Tl3TaSe4 in I-43m, on the lattice of Tl3VSe4 / DFT-PBE / mean electron mass 0.62 m_e
Mn3Ni9Ga4 in P4/mmm, -0.8% biaxial strain in the (001) plane / DFT-PBE / lattice constant a 5.328 Å / lattice constant c 6.762 Å / density 8.407 g/cm³ / mean distance to the nearest neighbour 2.520 Å / shortest distance from Ga to its first shell of neighbours 2.519 Å / longest distance from Ga to its first shell of neighbours 2.664 Å
ordered In0.5Ga0.5N in P-4m2 / LAK / calculated band gap 0.82 eV; vs lab value: In0.5Ga0.5N (alloy, wurtzite, P63mc): band gap 1.75 eV (film, 295 K, optical absorption)
ZrO2 in Pca21, +2% biaxial strain in the (001) plane / rigid-ion Morse (force field) / energy relative to the unstrained cell 16.99 meV/atom / mean in-plane stress, positive in tension 11.57 GPa